First-principles data

Formula & Symmetry & System & Functional & Remark & Highest optical phonon frequency at Γ [1/cm] & experiment \\
\hline
niobium tungsten molybdenum sulfide (NbW$_2$MoS$_8$) & P$\bar{6}$m2, hexagonal & - & GFN1-xTB (tight binding) & without LO-TO splitting & 441 & - \\
TiV2NbO8 & C2/m & - & GGA-PBE & without LO-TO splitting & 713 & - \\
cadmium zinc sulfide (CdZnS$_2$) & P3m1, trigonal & lattice parameters set to CdZnSe$_2$ values & PBE+D3 & without LO-TO splitting & 267 & - \\
FeVO4 & Cmmm & - & SevenNet-0 (machine-learned potential) & without LO-TO splitting & 711 & - \\
FeIrNi2 & Fm-3m & - & MACE-MPA-0 (machine-learned potential) & without LO-TO splitting & 191 & - \\
magnesium diiodide & - & nanosheet, uniaxial ΔL/L$_0$ = +1.6% along the in-plane direction orthogonal to a shortest lattice vector & GGA-PBEsol & doubtful; without LO-TO splitting & 287 & - \\
HgMg2SeTe2 & P3m1 & +2.4% biaxial strain in the (0001) plane, other dimensions held & PBE+D3(BJ) & without LO-TO splitting & 284 & - \\
CdSSeZn & P3m1, trigonal & - & PBE+D3(BJ) & without LO-TO splitting & 278 & - \\
wurtzite ZnSe & P63mc & - & LDA & without LO-TO splitting & 223 & ZnSe (zinc blende, F-43m): highest zone-centre phonon 205 cm⁻¹ (powder, 300 K, Raman scattering) \\
cubic antiperovskite lithium oxide chloride & - & biaxially strained by +2.25% in the (111) plane, cell otherwise fixed & GGA-PBEsol & without LO-TO splitting & 521 & - \\
NbSSe$_3$W & P3m1, trigonal & - & GFN1-xTB (tight binding) & without LO-TO splitting & 329 & - \\
PbSnO3 & Cmcm & on the lattice of PbGeO3 & PBE+D3(BJ) & without LO-TO splitting & 742 & - \\
Ag-Cu-Ni-In compound AgCuNiIn & F$\bar{4}$3m, cubic & - & PET-OMat-S (machine-learned potential) & without LO-TO splitting & 179 & - \\
Mo-Mn-Al compound MoMnAl & I4mm, tetragonal & - & PET-OMat-S (machine-learned potential) & without LO-TO splitting & 362 & - \\
InGaNSb & P3m1 & - & LDA & without LO-TO splitting & 691 & - \\
magnesium silicon nitride & R3m, rhombohedral & (0001) in-plane biaxial strain of -1.5% & GGA-PBE & without LO-TO splitting & 1045 & unstrained MgSiN2 (wurtzite-derived orthorhombic, Pna21): highest zone-centre phonon 1026 cm⁻¹ (powder, Raman) \\